Calculated properties

1. rock-salt NbC, under biaxial strain of -1.6% in the (110) plane: r²SCAN volume 11.0 Å³ per atom [measured: unstrained NbC (Fm-3m): volume 11.16 Å³/atom (diffraction)]
2. Hf2Sn3S10 [P-3m1]: rev-vdW-DF2 volume 22.7 Å³ per atom
3. Ba2 Fe1 O6 Ru1 [P4/mmm], ordering with P4/mmm symmetry, 33% of pairs unlike: PBEsol (remark: doubtful) volume 12.3 Å³ per atom
4. Rb3SbBr6 [Fm-3m]: PBEsol volume 42.0 Å³ per atom
5. C2H2N2S [Pnma]: MACE-MPA-0+D3(BJ) (machine-learned potential) volume 13.0 Å³ per atom
6. alpha-KrF₂, P = 4 GPa: SevenNet-l3i5+D3(BJ) (machine-learned potential) volume 16.8 Å³ per atom
7. Cd1 Mg2 S4 Zn1 [Cm], P = 6 GPa: CHGNet 0.3.0 (machine-learned potential) volume 21.0 Å³ per atom
8. Cd1 Mg1 Se1 Te1 [R3m]: PET-OMat-S+D3(BJ) (machine-learned potential) volume 30.3 Å³ per atom
9. YSc2Al2N5 [R3m], -2% biaxial strain in the (0001) plane: r²SCAN volume 10.4 Å³ per atom
10. BiNSe2F6 [Cmmm]: r2SCAN+D3(BJ) (remark: doubtful: two programs disagree under rev-vdW-DF2) volume 18.1 Å³ per atom
11. Ge1 La1 Lu1 N2 O2 [P3m1]: r²SCAN volume 16.6 Å³ per atom
12. Hg4 Se3 Te1 [R3m], under biaxial strain of +2% in the (0001) plane: r²SCAN volume 31.8 Å³ per atom